## orthorhombic Mo1 Ta1 (Cmmm), (100) in-plane biaxial strain of +2.25%
PET-OMat-S (machine-learned potential) results
remark: without LO-TO splitting
top optical phonon: 192 cm-1

## orthorhombic ordered AlP0.25As0.75 (Amm2)
GFN1-xTB (tight binding) results
remark: without LO-TO splitting
top optical phonon: 393 cm-1

## orthorhombic Ag3 Cu3 In2 (Pmm2)
PET-OMat-S (machine-learned potential) results
remark: without LO-TO splitting
top optical phonon: 188 cm-1

## tetragonal In2 N1 Sb1 (P-4m2)
PBE+D3 results
remark: without LO-TO splitting
top optical phonon: 423 cm-1

## double perovskite BYNO
MACE-MPA-0 (machine-learned potential) results
remark: without LO-TO splitting
top optical phonon: 771 cm-1
measured: highest zone-centre phonon = 806 cm⁻¹ (powder, Raman)

## MgGeN2 (R3m)
PBE results
remark: without LO-TO splitting
top optical phonon: 773 cm-1

## tetragonal Os2 Si2 Th1 (I4/mmm), +1.5% [001] uniaxial strain
SevenNet-0 (machine-learned potential) results
remark: without LO-TO splitting
top optical phonon: 332 cm-1

## CuAu-type copper indium diselenide, +3% strain along [001], no Poisson relaxation
PBE results
remark: without LO-TO splitting
top optical phonon: 190 cm-1
measured: unstrained CuInSe2 (I-42d): highest zone-centre phonon = 212 cm⁻¹ (unpolarised far-infrared reflectivity)

## trigonal Al2 In4 P3 Sb3 (P3m1)
MACE-MPA-0 (machine-learned potential) results
remark: without LO-TO splitting
top optical phonon: 399 cm-1

## cubic Al1 Fe2 V1 (Fm-3m), -4.5% strain along [001], no Poisson relaxation
PET-OMat-S (machine-learned potential) results
remark: without LO-TO splitting
top optical phonon: 424 cm-1

## tetragonal ordered Hf0.75Zr0.25O2 (P-42m), -2% [001] uniaxial strain
PBEsol results
remark: without LO-TO splitting
top optical phonon: 709 cm-1

## beta-tin nitride
PBE results
remark: without LO-TO splitting
top optical phonon: 729 cm-1

## tetragonal Ge1 O4 W1 (P4/mmm)
MACE-MPA-0 (machine-learned potential) results
remark: without LO-TO splitting
top optical phonon: 552 cm-1

## LiLaTi2O6 (P4/mmm)
MACE-MPA-0 (machine-learned potential) results
remark: without LO-TO splitting
top optical phonon: 792 cm-1

## cubic ordered Si0.5Sn0.5 (Fm-3m), (001) in-plane biaxial strain of -1.5%
MACE-MPA-0 (machine-learned potential) results
remark: without LO-TO splitting
top optical phonon: 202 cm-1

## zinc-blende Si0.5Ge0.5 (F-43m)
GFN1-xTB (tight binding) results
remark: without LO-TO splitting
top optical phonon: 332 cm-1
measured: Si0.5Ge0.5 (diamond-type random alloy, Fd-3m): highest zone-centre phonon = 490 cm⁻¹ (film, 300 K, Raman scattering)

## tetragonal Li2 Nb1 O6 Sb1 (P4/m)
SevenNet-l3i5 (machine-learned potential) results
remark: without LO-TO splitting
top optical phonon: 812 cm-1

## t-hafnia, (100) in-plane biaxial strain of -3.6%
PET-MAD-S 1.6 (machine-learned potential) results
remark: without LO-TO splitting
top optical phonon: 717 cm-1
measured: unstrained HfO2 (P21/c): highest zone-centre phonon = 773 cm⁻¹ (Raman scattering)

## monoclinic ordered Zn1.5Mg1.5N2 (P2/m)
PBE results
remark: without LO-TO splitting
top optical phonon: 678 cm-1

## trigonal ordered Mg0.5Zn0.5S0.75Se0.25 (P3m1)
PBEsol results
remark: without LO-TO splitting
top optical phonon: 376 cm-1

## hexagonal cobalt(II) selenide (P63/mmc), at p = 6 GPa
PBEsol results
remark: without LO-TO splitting
top optical phonon: 277 cm-1

## RuNiPt2 (P4/mmm)
PET-OMat-S (machine-learned potential) results
remark: without LO-TO splitting
top optical phonon: 207 cm-1

## zircon-type ScPO4 (I41/amd)
PBE results
remark: without LO-TO splitting
top optical phonon: 1034 cm-1

## tetragonal Ag5 F1 I4 (I4/mmm)
PET-MAD-S 1.6 (machine-learned potential) results
remark: without LO-TO splitting
top optical phonon: 187 cm-1

## K2CdHgCl6 (P4/mmm)
PBE results
remark: without LO-TO splitting
top optical phonon: 269 cm-1

## tetragonal ordered Cs0.25Rb0.75I0.5Br0.5 (I4/mmm)
PBE results
remark: without LO-TO splitting
top optical phonon: 86 cm-1

## hexagonal lead telluride (P63/mmc), (0001) in-plane biaxial strain of -1.5%
CHGNet 0.3.0 (machine-learned potential) results
remark: without LO-TO splitting
top optical phonon: 70 cm-1
measured: unstrained PbTe (rocksalt, Fm-3m): highest zone-centre phonon = 31.46 cm⁻¹ (296 K, inelastic neutron scattering)

## orthorhombic Ba1 O2 S1 Ti1 (Pmm2)
PBE results
remark: without LO-TO splitting
top optical phonon: 760 cm-1

## Ru (P63/mmc)
GFN1-xTB (tight binding) results
remark: without LO-TO splitting
top optical phonon: 180 cm-1

## ScBN2 (P-6m2)
rVV10 results
remark: without LO-TO splitting
top optical phonon: 924 cm-1

## monoclinic Ge2 Si4 Ta2 Ti1 (C2)
MACE-MPA-0 (machine-learned potential) results
remark: without LO-TO splitting
top optical phonon: 364 cm-1

## LaFeO2S (P4/mmm)
PET-OMat-S (machine-learned potential) results
remark: without LO-TO splitting
top optical phonon: 444 cm-1